First-principles data

At the MACE-MPA-0 (machine-learned potential) level, Sr₁₀TeSSe₈ (Cmmm) shows a mean atomic volume of 31.6 A^3/atom.
According to DFT (PBEsol), Ti₃Ru₂Cu (P4/mmm) has a mean atomic volume of 14.1 A^3/atom.
At the MACE-MPA-0 (machine-learned potential) level, Ta₂Ru (Fmmm) shows a mean atomic volume of 16.6 A^3/atom.
According to CHGNet 0.3.0 (machine-learned potential), Na2CuF4 (P21/c) has a mean atomic volume of 12.8 A^3/atom. As measured, it has a volume of 12.26 Å³/atom (diffraction).
According to HSE06 hybrid DFT, LiPbTeF (P4/nmm) has a mean atomic volume of 22.0 A^3/atom.
At the MACE-MPA-0 (machine-learned potential) level, BaDy₂NiO₅ (Immm) shows a mean atomic volume of 14.0 A^3/atom. Experimentally, it has a volume of 13.75 Å³/atom (diffraction).
According to r2SCAN+rVV10, Sc₄ZrRu₅ (P4/mmm) has a mean atomic volume of 16.3 A^3/atom.
At the DFT-LDA level, Cs₂CuAgO₂ (Fmmm) shows a mean atomic volume of 23.9 A^3/atom.
At the PET-MAD-S 1.6 (machine-learned potential) level, Cd2Zn3Se5 (R3m) shows a mean atomic volume of 25.1 A^3/atom.
At the r2SCAN meta-GGA level, CaFeNiAs₂ (I-4m2) (remark: not the ground state) shows a mean atomic volume of 17.0 A^3/atom.
According to r2SCAN meta-GGA, HfZr₂TiN₄ (C2/m) has a mean atomic volume of 11.4 A^3/atom.
According to PET-OMat-S (machine-learned potential), Ir5Rh4Co (P4/mmm) has a mean atomic volume of 13.9 A^3/atom.
At the PET-OMat-S (machine-learned potential) level, AuZn₄Ga (P4/mmm) shows a mean atomic volume of 16.2 A^3/atom.
According to SCAN0, magnesium orthogermanate (Fd-3m) has a mean atomic volume of 9.8 A^3/atom. Measurements on it find a volume of 10.01 Å³/atom (diffraction).
According to HSE06 hybrid DFT, Ba2Sr2HfTiS8 (Amm2) has a mean atomic volume of 25.4 A^3/atom.
According to rev-vdW-DF2, Ge₄Se₃Te (P2₁/m) has a mean atomic volume of 24.7 A^3/atom.
At the DFT (PBEsol) level, niobium(IV) carbide (Amm2) (remark: doubtful: it relaxed to a cell whose proportions differ from the given one's by over 8%) shows a mean atomic volume of 11.3 A^3/atom. Experiment gives NbC (Fm-3m) a volume of 11.16 Å³/atom (diffraction).
According to PET-OMat-S (machine-learned potential), molybdenum monoboride (P2₁/m) has a mean atomic volume of 10.4 A^3/atom. Measurements on MoB (I41/amd) find a volume of 10.23 Å³/atom (diffraction).
According to HSE06 hybrid DFT, Sc₅SiS₄ (I4/m) has a mean atomic volume of 18.1 A^3/atom.
According to PET-OMAD-S (machine-learned potential), ZnInGa (C2/m) has a mean atomic volume of 19.4 A^3/atom.
According to r2SCAN meta-GGA, SrNiPb₃ (I4mm) has a mean atomic volume of 27.3 A^3/atom.
At the r2SCAN meta-GGA level, Cu₂Ag₂TiTe₄ (C2) shows a mean atomic volume of 26.4 A^3/atom.
According to SevenNet-l3i5 (machine-learned potential), Cs₂TaBr₂I₄ (C2/m) has a mean atomic volume of 43.7 A^3/atom.
At the SevenNet-l3i5 (machine-learned potential) level, ZrNi₂In₅ (I4/mmm) shows a mean atomic volume of 19.2 A^3/atom.
According to PET-OMat-S (machine-learned potential), SrCuGe (P63/mmc) has a mean atomic volume of 23.7 A^3/atom.
At the DFT (PBEsol) level, Ni₂MoGe₃ (Pmc2₁) shows a mean atomic volume of 13.8 A^3/atom.
According to DFT (PBEsol), FeCo4Pt (P6/mmm) has a mean atomic volume of 11.5 A^3/atom.
At the r2SCAN-L level, AgZnCdAlS4 (I-4) shows a mean atomic volume of 21.8 A^3/atom.
At the SevenNet-l3i5 (machine-learned potential) level, Sr₃Zn₆Al₃Si₂Ge (C2) shows a mean atomic volume of 20.2 A^3/atom.
At the r2SCAN+D4 level, lithium hexafluorophosphate (Fm-3m) shows a mean atomic volume of 11.8 A^3/atom.
According to HSE06 hybrid DFT, strontium telluride (P6₃/mmc) has a mean atomic volume of 38.0 A^3/atom.
According to r2SCAN meta-GGA, BeCd₂HgTe₄ (I-42m) has a mean atomic volume of 31.6 A^3/atom.